orthorhombic chromium monoboride was studied in DFT-r2SCAN, where its volume equals 8.3 Å3/atom. As measured, CrB (Cmcm) has a volume of 8.55 Å³/atom (diffraction).
Ge3As2Se3 (P-1, triclinic) was studied in r2SCAN+rVV10, where its magnetization M equals 0.00 μB per atom.
Within DFT-r2SCAN, strontium iodide (P42/mnm, tetragonal) is found to have a magnetization M of 0.00 μB per atom.
Within r2SCAN+rVV10, barium antimonate (P-31m, trigonal) is found to have an enthalpy of formation of -2.13 eV atom⁻¹.
Ti3Pd8Zn2Sn3 (Pm-3m, cubic) was studied in PBEsol+DMFT at 600 K with a fixed double counting, where its magnetic-ion PDOS normalized to the total DOS at the poorer DMFT gap edge (0 when the gap is absent or determined by a wide band) equals 0.00 %.
SiB12C2 (Cm, monoclinic) was studied in the RPA on formation and cohesion (on r2SCAN's orbitals), where its RPA formation energy equals -0.07 eV atom⁻¹ and its cohesive energy E_coh from ACFDT-RPA equals 5.79 eV atom⁻¹.
HfIrAl (Pnma, orthorhombic) was studied in the RPA on formation and cohesion (on r2SCAN's orbitals), where its RPA formation energy equals -0.93 eV atom⁻¹ and its cohesive energy E_coh from ACFDT-RPA equals 6.54 eV atom⁻¹.
Within DFT-r2SCAN, MnCo3Ga4 (P4/mmm, tetragonal) is found to have a magnetization M of 0.27 μB per atom.
Within DFT-r2SCAN, Hf3CdB4 (P-6m2, hexagonal) is found to have a bulk modulus of 169 GPa.
Within PBEsol+DMFT at 600 K with a fixed double counting, Li8V5S14 (P21/m, monoclinic) (double counting: fixed, bands: pbesol, kelvin: 600) is found to have a magnetic-ion PDOS normalized to the total DOS at the poorer DMFT gap edge (0 when the gap is absent or determined by a wide band) of 0.00 %.
Within r2SCAN+rVV10, V3AlBi (R3m, rhombohedral) (NSP calculation) is found to have an enthalpy of formation of -0.08 eV atom⁻¹.
Within DFT-PBEsol, LuSc3C3 (R3c, rhombohedral) is found to have a volume of 13.5 Å3/atom.
Rb5S4F (I4/mcm, tetragonal) was studied in r2SCAN+rVV10, where its theoretical density equals 3.09 g/cm³ and its cohesive energy (E_coh) equals 3.17 eV atom⁻¹.
Within DFT-r2SCAN, the FeNiIr2 (111) surface (I-4m2, tetragonal) is found to have a work function Φ of 4.92 eV.
Within r2SCAN+rVV10, GaSnTaO6 (P312, trigonal) is found to have a volume of 10.8 Å3/atom.
Within DFT-r2SCAN, Ca3TeSe2 (P21/m) is found to have a theoretical density of 3.99 g/cm³, an energy above the lowest-energy combination of other phases of 20 meV per atom and a cohesive energy (E_coh) of 4.43 eV atom⁻¹.